compound, symmetry, case, functional, remark, top zone-centre optical mode [cm⁻¹], measured
Al2Ir2MnNb2Ni, P-4m2, -, GGA-PBEsol, without LO-TO splitting, 346, -
C2Cr3HfN2, C2/m, -, PET-OMat-S (machine-learned potential), without LO-TO splitting, 671, -
La2O5Si, C2/c, ε_biax = +3% in the (001) plane, r²SCAN, without LO-TO splitting, 921, -
Hf3Ti3CoSb2, P-62m, -, HSE, without LO-TO splitting, 243, -
hcp Mg, P63/mmc, ε_biax = +3% in the (0001) plane, PET-OMat-S (machine-learned potential), without LO-TO splitting, 247, "unstrained Mg (hcp, P63/mmc): highest zone-centre phonon 7.23 THz (290 K, Γ3+ mode, from force-constant fit to measured phonon data)"
TiAg2Al, P4/mmm, on the lattice of TiCu2Al, r²SCAN, without LO-TO splitting, 360, -
Co5Pt, P-62m, -, PET-OMat-S (machine-learned potential), without LO-TO splitting, 250, -
Ge2IrNi4Pd, P-4m2, -, SevenNet-l3i5 (machine-learned potential), without LO-TO splitting, 228, -
ordered SnS0.25Se0.25Te0.5, P4/mmm, -, SevenNet-l3i5 (machine-learned potential), without LO-TO splitting, 140, -
FeLi4P2, Immm, -, GGA-PBEsol, without LO-TO splitting, 455, -
C6H5N3OS, P21, at 4 GPa, r²SCAN+D3(BJ), without LO-TO splitting, 3224, -
Ge2NiZr, P4/nmm, -, PET-OMat-S (machine-learned potential), without LO-TO splitting, 257, -
Al10TaW, P312, -, PET-OMat-S (machine-learned potential), without LO-TO splitting, 374, -
Ti3MoSi4C8, R3m, -, PET-OMat-S (machine-learned potential), without LO-TO splitting, 809, -
ordered Ba0.2Sr0.8O, C2/m, -, PET-MAD-S 1.6 (machine-learned potential), without LO-TO splitting, 416, -
C10H16N2O3S4, C2/c, -, HSE06+D3(BJ), without LO-TO splitting, 3385, -
C6H2Br2N2O, P212121, under 3 GPa pressure, rVV10, without LO-TO splitting, 3155, -
Al5Ru, P-3m1, -, MACE-MPA-0 (machine-learned potential), without LO-TO splitting, 253, -
C3H5N3O4, Cc, at 3 GPa, rVV10, without LO-TO splitting, 3275, C3H5N3O4 (Cc) at ambient pressure: highest zone-centre phonon 3142 cm⁻¹ (infrared)
C24H12B2N4S4, P-1, at 1.5 GPa, r²SCAN+D3(BJ), without LO-TO splitting, 3232, -
BeHg2STe2, I-4m2, -, r²SCAN, without LO-TO splitting, 445, -
NiTe4Ti2, C2/m, -, GGA-PBEsol, without LO-TO splitting, 266, -
CoNiP, P4/nmm, -, MACE-MPA-0 (machine-learned potential), without LO-TO splitting, 483, -
Cl4Cs2Pb, C2/m, -, PET-OMat-S (machine-learned potential), without LO-TO splitting, 190, -